## ScGa5(BO3)6 in P-3
DFT-r2SCAN results
shear modulus: 110 GPa
Young's modulus: 281 GPa

## Cu1 Pd1 Pt1 in C2/m, No. 12
DFT-r2SCAN results
shear modulus: 68 GPa
Young's modulus: 185 GPa

## F1 Hf1 N1 in R-3m, No. 166
DFT-r2SCAN results
shear modulus: 69 GPa
Young's modulus: 186 GPa

## La2Cu3As3 in P6322
DFT-r2SCAN results
shear modulus: 40 GPa
Young's modulus: 102 GPa

## Ga1 Hf1 Sb1 in I4/mmm, No. 139
DFT-r2SCAN results
shear modulus: 41 GPa
Young's modulus: 107 GPa

## Mg1 O2 Zn1 in R-3m, No. 166
DFT-r2SCAN results
shear modulus: 92 GPa
Young's modulus: 236 GPa

## Th3P4 in I-43d
DFT-r2SCAN results
shear modulus: 60 GPa
Young's modulus: 153 GPa

## perovskite NdGaO3
DFT-r2SCAN results
shear modulus: 90 GPa
Young's modulus: 232 GPa
measured: shear modulus 92.4 GPa (77 K, ultrasonic elastic constants)

## B1 C3 P1 Si3 in P3m1, No. 156
DFT-r2SCAN results
shear modulus: 188 GPa
Young's modulus: 433 GPa

## wolframite-type GaTaO4
DFT-r2SCAN results
shear modulus: 95 GPa
Young's modulus: 250 GPa

## delafossite CuRhO2 in R-3m, No. 166
DFT-r2SCAN results
shear modulus: 49 GPa
Young's modulus: 134 GPa

## F1 Na1 in P63/mmc, No. 194
DFT-r2SCAN results
shear modulus: 33 GPa
Young's modulus: 82 GPa
measured: F1 Na1 (Fm-3m): shear modulus 31.3 GPa (298 K, Hill average of single-crystal elastic constants, ultrasonic), Young's modulus 77 GPa (polycrystal, 298 K)

## Br6 Na3 Y1 in C2/m, No. 12
r²SCAN+rVV10 results
shear modulus: 9.5 GPa
Young's modulus: 23.6 GPa

## strained W–4Re (glide component −1%, normal component +1%)
VASP (PBE) with the Peierls-Nabarro model results
shear modulus: 151 GPa
tetragonal shear modulus C′: 158 GPa
Peierls stress: 4.80 GPa

## Al3 Ga1 O6 in R3, No. 146
DFT-r2SCAN results
shear modulus: 146 GPa
Young's modulus: 367 GPa

## CuBe2O2F in P63/mmc
DFT-r2SCAN results
shear modulus: 96 GPa
Young's modulus: 242 GPa

## N4 Nb1 Sc2 Zr1 in P4/mmm, No. 123
DFT-r2SCAN results
shear modulus: 176 GPa
Young's modulus: 430 GPa

## melilite-type Ca2ZnSi2O7
DFT-r2SCAN results
shear modulus: 40 GPa
Young's modulus: 105 GPa

## kravtsovite (PdAg2S)
DFT-r2SCAN results
shear modulus: 15 GPa
Young's modulus: 43 GPa

## wurtzite MgTe in P63mc, No. 186
DFT-r2SCAN results
shear modulus: 13 GPa
Young's modulus: 36 GPa

## fluorite CdF2 in Fm-3m
DFT-r2SCAN results
shear modulus: 35 GPa
Young's modulus: 94 GPa
measured: shear modulus 32.62 GPa (fluorite, 295 K, Hill average of single-crystal constants, ultrasonic pulse)

## clinobarylite (BaBe2Si2O7)
DFT-r2SCAN results
shear modulus: 70 GPa
Young's modulus: 168 GPa

## NaLuS2 in R-3m
DFT-r2SCAN results
shear modulus: 37 GPa
Young's modulus: 89 GPa

## F2 Mg3 Nb6 O9 in P-3m1, No. 164
DFT-r2SCAN results
shear modulus: 79 GPa
Young's modulus: 206 GPa

## Ga1 Sb1 Zr1 in I4/mmm, No. 139
DFT-r2SCAN results
shear modulus: 17 GPa
Young's modulus: 48 GPa

## RhIrO3 in P21/c
DFT-r2SCAN results
shear modulus: 119 GPa
Young's modulus: 312 GPa

## O3 Pd1 Sr2 in Immm, No. 71
DFT-r2SCAN results
shear modulus: 63 GPa
Young's modulus: 159 GPa

## Al1 C1 O1 Sc1 in R-3m, No. 166
DFT-r2SCAN results
shear modulus: 130 GPa
Young's modulus: 316 GPa

## Al1 C1 Lu1 O1 in R-3m, No. 166
DFT-r2SCAN results
shear modulus: 122 GPa
Young's modulus: 297 GPa

## C2 Nd2 Se1 Zr1 in P63/mmc, No. 194
DFT-r2SCAN results
shear modulus: 73 GPa
Young's modulus: 183 GPa

## F2 Mg2 Pt1 in P-3m1, No. 164
DFT-r2SCAN results
shear modulus: 26 GPa
Young's modulus: 67 GPa

## B12 Ni3 S8 in R-3m, No. 166
DFT-r2SCAN results
shear modulus: 68 GPa
Young's modulus: 172 GPa